First-principles data

Compound, Space group, System, Method, Remark, Result, lab value
Lu3Pd, Pnma, neutral Pd vacancy, r2SCAN, -, change in total supercell magnetisation on introducing a vacancy 0.90 μ_B, -
Ca3Al2O6, R3c, -, r2SCAN, -, ε∞ (r2SCAN) 3.00, -
(011̄5)-oriented MgHf₃N₄ surface, No. 166, -, r2SCAN, -, work function φ 2.86 eV, -
Ba₅V₅O₁₄, No. 8, -, r2SCAN+rVV10, -, ρ_calc 5.65 g cm⁻³; energy relative to competing phases -5 meV per atom; E_coh 6.19 eV/atom, -
(221)-oriented Ho₃GaO₆ surface, No. 36, -, r2SCAN, may be polar, surface energy 1.32 J/m², -
CaAl₂O₄, No. 11, -, HSE06, -, mean atomic volume 10.3 Å^3/atom, CaAl2O4 (P21/c): volume = 12.73 Å³/atom (diffraction)
Ga₁₀Ge₂O₁₉, No. 36, -, r2SCAN, -, mean atomic volume 12.2 Å^3/atom, -
(101)-oriented ZrTiCu surface, No. 107, -, r2SCAN, -, surface energy 2.12 J/m², -